Computed values

TiNb8 (I4/mmm), -2.4% biaxial strain in the (100) plane by DFT-HSE06 → mean atomic volume 17.3 A^3/atom
Ag7Zn (Fm-3m) by SevenNet-0 (machine-learned potential) → mean atomic volume 17.7 A^3/atom
SnHgAg2S2Se2 (P1), P1 order with 50% unlike pairs by MACE-MPA-0 (machine-learned potential) → mean atomic volume 27.4 A^3/atom
Mn2PdPtFe6 (P4mm) by DFT-r2SCAN (remark: doubtful) → mean atomic volume 13.2 A^3/atom
ordered Zr0.25Ti0.75Se3 (Cm), +1% uniaxial strain along [100] by GFN1-xTB (tight binding) → mean atomic volume 19.1 A^3/atom
Ba2In7Sn (P-4m2), at 0.5 GPa by DFT-PBEsol → mean atomic volume 29.1 A^3/atom
AlFe4Co8Si3 (Pm-3m), -3% biaxial strain in the (001) plane by DFT-PBEsol → mean atomic volume 10.6 A^3/atom
K2PbCl4 (C2/m), +1.6% biaxial strain in the (001) plane by PET-OMAD-S (machine-learned potential) → mean atomic volume 31.3 A^3/atom
InAlNi2Ta2 (P-4m2) by HISS → mean atomic volume 16.3 A^3/atom
Mg4Hg2S2Te3Se (Cm) by DFT-PBEsol → mean atomic volume 28.9 A^3/atom
GaNF (C2/m) by DFT (LDA) → mean atomic volume 15.3 A^3/atom
Fe2HfYCGe2 (Cm), at 5 GPa by DFT-r2SCAN → mean atomic volume 14.4 A^3/atom
RaCaScNbO6 (F-43m) by DFT-PBEsol → mean atomic volume 13.5 A^3/atom
SnPbSeTe (P4mm), +1.5% uniaxial strain along [001] by DFT-PBEsol → mean atomic volume 30.4 A^3/atom
CuNb (Pm-3m) by MACE-MPA-0 (machine-learned potential) → mean atomic volume 15.2 A^3/atom
In2CoNiSb2 (R3m) by DFT-r2SCAN → mean atomic volume 19.7 A^3/atom
Ta2Nb2Ni5 (Immm) by DFT-r2SCAN → mean atomic volume 13.7 A^3/atom
rocksalt ScP (Fm-3m) by sX-LDA → mean atomic volume 18.3 A^3/atom; vs measured: volume = 18.74 Å³/atom (diffraction)
Al6Ag2NiCo (Amm2) by PET-OMat-S (machine-learned potential) → mean atomic volume 14.7 A^3/atom
Al5Co2Ta (I4/mmm), at 6 GPa by DFT-HSE06 → mean atomic volume 13.0 A^3/atom
isoferroplatinum (Pt3Fe), at 5 GPa by DFT-PBEsol (remark: not the ground state) → mean atomic volume 14.1 A^3/atom; vs measured: Pt3Fe (Pm-3m) at ambient pressure: volume = 14.42 Å³/atom (diffraction)
Pt2Au3 (I4/mmm) by DFT-HSE06 → mean atomic volume 16.5 A^3/atom
C6H12N2Te4Sn (C2/c) by rVV10 → mean atomic volume 14.9 A^3/atom
BiGa3N4 (Pmm2) by PBEsol+D3(BJ) → mean atomic volume 13.4 A^3/atom